First-principles data

| Compound | Symmetry | System | Functional | Remark | Result | experiment |
|---|---|---|---|---|---|---|
| fcc Ir | Fm-3m | at 4 GPa | PET-OMAD-S (machine-learned potential) | - | volume per atom 13.9 A^3/atom | Ir (Fm-3m) at ambient pressure: volume 14.15 Å³/atom (diffraction) |
| Li | Fm-3m | - | PET-OMAD-S (machine-learned potential) | - | G_H 6.42 GPa; E_VRH 16.61 GPa; second-order elastic constant C11 17.18 GPa; second-order elastic constant C12 11.55 GPa; second-order elastic constant C44 11.04 GPa; Poisson's ratio ν_H in the Hill approximation 0.294 | Li (Im-3m): shear modulus 4.4 GPa (Voigt-Reuss-Hill average of measured elastic constants), Poisson's ratio 0.381 (acoustic pulse-echo); Li (bcc, Im-3m): Young's modulus 11.5 GPa |
| Hg1 Na2 Se2 | I4/mmm, tetragonal | - | PBE | doubtful | m_h* (harmonic average over directions) 0.978 m0 | - |
| Al2 P1 Sb1 | P-4m2, tetragonal | uniaxially strained by +2.4% along [110] | PBEsol+D3(BJ) | - | volume per atom 24.0 A^3/atom | - |